Simulation summary

europium dihydride (EuH2) (Pnma), -1.5% biaxial strain parallel to (001) by PBEsol → largest spin moment on one atom 6.578 μB, energy relative to the unstrained cell 2.027 meV/atom, mean in-plane stress, positive in tension -1.533 GPa
B1 magnesium telluride, rock-salt (B1) input geometry by PBE+D3(BJ) → shear modulus (Hill average) 35.98 GPa, Young's modulus (Hill average) 86.34 GPa, elastic constant C11 105.2 GPa, elastic constant C12 19.35 GPa, elastic constant C44 31.98 GPa
NaSnNiF6 (P321) by PBE+U → net magnetic moment 0.15 μB per atom
MgZnO2 (Cm), 44% unlike-species pairs, Cm ordering by PBEsol → volume 11.9 Å³ per atom
Au2AgSn2 (I41/amd) by SevenNet-0 (machine-learned potential) (remark: without LO-TO splitting) → highest zone-center phonon frequency 143 cm⁻¹
In2SeS (P-6m2) by r²SCAN+D4 → formation energy -0.71 eV per atom
AlCoPtNi (Pmmm), +1% uniaxial strain along [001] by PBEsol → lattice constant a 3.600 Å, lattice constant b 3.656 Å, lattice constant c 3.741 Å, density 11.45 g/cm³, mean distance to the nearest neighbour 2.566 Å, shortest distance from Al to its first shell of neighbours 2.566 Å
A15 Mo3Pt, +2% biaxial strain parallel to (111) by WC (remark: doubtful: the average over energy may be far from the value at the Fermi level itself, and can even change the other way) → density of states within about 0.2 eV of the Fermi level 1.063 states/eV per atom
Zn2GeSiN4 (P21), +6.75% shear strain between [001] and [010] by MACE-MPA-0 (machine-learned potential) → energy relative to the unstrained cell 14.52 meV/atom, shear stress 6.118 GPa
chalcopyrite CuInSe2 (I-42d) by PBE → volume 25.5 Å³ per atom [expt.: volume = 24.24 Å³/atom (diffraction)]
delafossite copper indium oxide, +0.8% biaxial strain parallel to (11-20) by PBEsol+D3 → volume 13.8 Å³ per atom [expt.: unstrained CuInO2 (R-3m): volume = 13.60 Å³/atom (diffraction)]
yttrium(III) nitride (YN) (P4/nmm) by PBEsol → density 5.704 g/cm³, mean distance to the nearest neighbour 2.278 Å, lattice constant a 4.213 Å, lattice constant c 3.375 Å, shortest distance from Y to another atom 2.278 Å [expt.: YN (cubic, Fm-3m): density = 5.87 g/cm³]
ZrNb5 (P2/m) by PBE → density of states within about 0.2 eV of the Fermi level 1.500 states/eV per atom
Hf2CN (P4/mmm) by LDA → formation energy -1.62 eV per atom
LuOBiS2 (P4/nmm) by PBE+D3(BJ) (remark: doubtful) → static dielectric constant 62.1
ScTaO4 (Pnc2), +1.6% uniaxial strain along [001] by PBEsol → longest distance from O to its first shell of neighbours 2.162 Å, mean transverse strain -0.479 %